Simulation summary

According to PET-OMAD-S (machine-learned potential), InGa2Al2As5 (R3m, rhombohedral) has a formation energy of -0.32 eV per atom.
At the PW91 level, ordered Ti0.5Zr0.5C (P4/mmm, tetragonal) (remark: doubtful: it includes the strain energy of another functional's geometry) shows a formation energy of -0.89 eV per atom.
According to PET-OMAD-S+D3(BJ) (machine-learned potential), ordered In0.5Ga0.5S (R3m, rhombohedral) has a formation energy of -0.63 eV per atom.
At the DFT-PBE level, CdZnSSe (P3m1, trigonal) shows a formation energy of -0.65 eV per atom.
According to DFT-PBEsol, Sc2AlInO6 (R3, rhombohedral) has a formation energy of -2.96 eV per atom.
According to DFT-PBE, LaSeBr (Pnma) has a formation energy of -2.00 eV per atom.
According to DFT-PBEsol, ordered PtGe0.5Si0.5 (Pmc2_1, orthorhombic) (remark: doubtful: it includes the strain energy of another functional's geometry) has a formation energy of -0.57 eV per atom.
According to PET-OMAD-S (machine-learned potential), ordered Zr0.5Ti0.5Si (Pmn2_1, orthorhombic) has a formation energy of -0.93 eV per atom.
According to MACE-MPA-0 (machine-learned potential), ScInGa2O6 (R3, rhombohedral) has a formation energy of -2.31 eV per atom.
At the DFT-PBEsol level, ScIn2Cu3O6 (C2/m) shows a formation energy of -1.55 eV per atom.
According to PET-MAD-S 1.6 (machine-learned potential), HfMoAs4 (Cm, monoclinic) has a formation energy of -0.50 eV per atom.
At the DFT-PBE level, La3YAl4O12 (Im-3m) shows a formation energy of -3.28 eV per atom.
According to DFT (LDA), NbMn (R-3m) (remark: doubtful: it includes the strain energy of another functional's geometry) has a formation energy of 0.35 eV per atom.
According to DFT-PBEsol, a 2D sheet of PdNb2Se6 has a formation energy of -0.68 eV per atom.
At the PET-MAD-S 1.6 (machine-learned potential) level, KNaGeF6 (F-43m) shows a formation energy of -2.97 eV per atom.
According to DFT-PBE, IrPtCu2Al8 (P422, tetragonal) (remark: doubtful: it includes the strain energy of another functional's geometry) has a formation energy of -0.43 eV per atom.
According to DFT-PBEsol, Si6GeC2Sn3 (Cm, monoclinic) has a formation energy of 0.33 eV per atom.
In the lab, HfO2 (P21/c) shows a formation enthalpy of -1117 kJ/mol, or -3.859 eV/atom (298 K). At the DFT-r2SCAN level, t-hafnium oxide shows a formation energy of -3.88 eV per atom.
According to rev-vdW-DF2, ScGe2SbTe5 (P3m1, trigonal) has a formation energy of -0.41 eV per atom.
According to SevenNet-l3i5 (machine-learned potential), Ni2Cu3 (I4/mmm) has a formation energy of 0.01 eV per atom.
According to DFT-PBE, Hf2SnSiO8 (Pm, monoclinic) (remark: doubtful: it includes the strain energy of another functional's geometry) has a formation energy of -2.74 eV per atom.
According to WC, La4Y2O9 (C2/m, monoclinic) has a formation energy of -3.61 eV per atom.
According to SevenNet-l3i5 (machine-learned potential), WTi5C6 (C2/m) has a formation energy of -0.79 eV per atom.
At the PET-MAD-S 1.6+D3(BJ) (machine-learned potential) level, Ag2MgGeTe4 (Ama2, orthorhombic) shows a formation energy of -0.31 eV per atom.